Computed values

formula	symmetry	case	theory	remark	result	experiment
In4AsPSb2	Cm	-	HSE06	-	calculated band gap 0.32 eV	-
MnFeCoNi	I-4m2	-	HSE06	doubtful: it relaxed to a cell whose proportions differ from the given one's by over 8%	volume 12.4 Å³ per atom	-
GeO4Ti	I4_1/a	-	PBEsol	-	mean electronic relative permittivity 6.566; long-wavelength refractive index (mean over directions) 2.562; birefringence (extraordinary less ordinary index) -0.113	-
O4SiSr2	I4/mmm	-	PBEsol	-	mean electron effective mass 0.53 electron masses	-
zinc-blende SZn	-	-2% axial strain in the [001] direction	HISS	-	calculated smallest direct gap 3.878 eV	unstrained SZn (sphalerite, F-43m): band gap = 3.7 eV (0 K)
BaCaGa	P4/nmm	-	PET-OMAD-S (machine-learned potential)	-	lowest optical phonon at the zone centre (negative if imaginary) 40.82 cm⁻¹	-
ferroelectric LiNbO3	R3c	+1.2% axial strain in the [0001] direction	optPBE-vdW	-	calculated smallest direct gap 3.548 eV	unstrained LiNbO3 (R3c): smallest direct gap = 4.3 eV (single crystal, 298 K, direct transition)
O3PbZr	R3c	-	vdW-DF-C09	-	volume 14.2 Å³ per atom	O3PbZr (Pbam): volume = 14.25 Å³/atom (300 K, diffraction)